DFT results

According to r²SCAN, BiF3 (space group I-4, #82) has a computed Eg of 4.87 eV. According to HSE06, ScTh2PS4 (space group Pbam, #55) has a computed Eg of 0.00 eV. At the HSE06 level, VI2 (space group Pnma, #62) shows a computed Eg of 3.20 eV. At the r²SCAN+rVV10 level, RbAg2VSe4 (space group Pma2) shows a computed Eg of 0.65 eV. At the r²SCAN+rVV10 level, KBaBiCl6 (space group Pc, #7) shows a computed Eg of 4.17 eV. At the PBE level, Cu3FeS4 (space group P3m1, #156) shows a computed Eg of 0.00 eV. According to r²SCAN+rVV10, Pd2S3Cl (space group C2/m, #12) has a computed Eg of 0.52 eV. According to HSE06, BiHg3I3 (space group P31m, #157) has a computed Eg of 1.24 eV. At the HSE06 level, WSeBr3 (space group C2/m) shows a computed Eg of 1.54 eV. At the HSE06 level, beta-SbO2 (space group C2/c) shows a computed Eg of 3.49 eV. When SbO2 (Pna21) is measured, the band gap is 3.26 eV (powder, UV-vis absorption at room temperature). According to HSE06, BeSiN2 (space group Pmc2_1, #26) has a computed Eg of 5.62 eV. According to r²SCAN, KTlCl2 (space group P4/mmm) has a computed Eg of 3.09 eV. At the r²SCAN+U+rVV10 level, Tl2NiMnBr6 (space group P4/mbm, #127) shows a computed Eg of 1.84 eV. At the HSEsol level, BaTiN2 (space group I-42d, #122) shows a computed Eg of 2.68 eV. According to r²SCAN, BaPt3Ga4 (space group P4/mmm, #123) (no spin) has a computed Eg of 0.00 eV. According to HSE06, RbTlSe (space group P-43m) has a computed Eg of 2.15 eV.